DFT results

orthorhombic CGe4Si5 (Imm2, no. 44), (100) surface, 3.7 Å slab by PBE → ionization energy 4.98 eV
trigonal Ge4SiSn (P3m1, no. 156), (11-20) surface, slab thickness 8.2 Å, H-passivated by PBE → ionization energy 4.59 eV
trigonal Cd2SeTe2Zn (P3m1, no. 156), (11-20) surface, 4.4 Å slab by HSE06@PBE → ionization energy 5.96 eV
Ge2STe (Cm), (010) surface, 4.0 Å film by HSE06@PBE → ionization energy 5.38 eV
monoclinic PtS4Sn (P2/m, no. 10), free-standing 2D crystal, 3-layer-thick film by HSE06@PBE → ionization energy 6.53 eV
zincblende CdTe, (110) surface, 9.2 Å slab by HSE06@PBE → ionization energy 5.68 eV [measured: ionisation energy = 5.78 eV ((110) face)]
BN, C replacing N in a sheet, 1/16 substitution by PBE → ionization energy 5.50 eV
rhombohedral AsGaInSb (R3m, no. 160), (11-20) surface, 6.6 Å slab by PW91 → ionization energy 4.81 eV
ferroelectric LiO3Ta (R3c, no. 161), (11-20) surface, 5.2 Å slab by PBE → ionization energy 6.32 eV
HfS2Se4Te2Zr3, free-standing 2D crystal by HSEsol → ionization energy 5.55 eV
cubic Cl6Cs2Ge (Fm-3m, no. 225), (111) surface, 5.9 Å slab by PW91 → ionization energy 6.61 eV
tetragonal Li3PSe4 (I-42m, no. 121), (100) surface, 11.9 Å slab by PBE → ionization energy 5.33 eV
CrTaO4 (I41md), (110) surface, 9.3 Å film by r2SCAN+rVV10 → ionization energy 6.79 eV
Sn2S3Se (Cm), sheet, 3 layers by PBE+D3 (remark: doubtful) → ionization energy 6.16 eV
zincblende AlAs (F-43m, no. 216), (110) surface, 18.2 Å slab by PBE+D3 → ionization energy 5.38 eV [measured: AlAs (F-43m): ionisation energy = 6 eV]
orthorhombic ordered Ge0.5Si0.5O2 (C222_1, no. 20), (110) surface, 15.0 Å slab by PBEsol → ionization energy 8.29 eV
ITl, free-standing 2D crystal by PBEsol → ionization energy 5.41 eV
rhombohedral Al2O3 (R3m, no. 160), (11-20) surface, 10.6 Å slab by PBE0@PBE → ionization energy 8.39 eV
hexagonal ordered Si0.5Ge0.5 (P-6m2, no. 187), (0001) surface, slab thickness 6.5 Å, H-passivated by r2SCAN → ionization energy 4.73 eV
trigonal Pb6SeTe5 (P-3m1, no. 164), (10-10) surface, 11.7 Å slab by r2SCAN → ionization energy 4.77 eV
hexagonal ordered In0.5Ga0.5Te (P6_3mc, no. 186), free-standing 2D crystal, 3-layer-thick film by PBEsol+D4 (remark: doubtful) → ionization energy 4.70 eV
Al3PAs2 (I-4m2), (100) surface, 6.0 Å film by PBEsol+D3(BJ) → ionization energy 5.32 eV
CaF2 (Fm-3m), (111) surface, 6.4 Å film by WC → ionization energy 8.03 eV [measured: CaF2 (Fm-3m): ionisation energy = 11.96 eV (printed as work function, counted from valence band top)]
corundum-type In2O3 (R-3c), (0001) surface, 9.7 Å film by PBE → ionization energy 6.48 eV [measured: In2O3 (Ia-3): ionisation energy = 8.15 eV]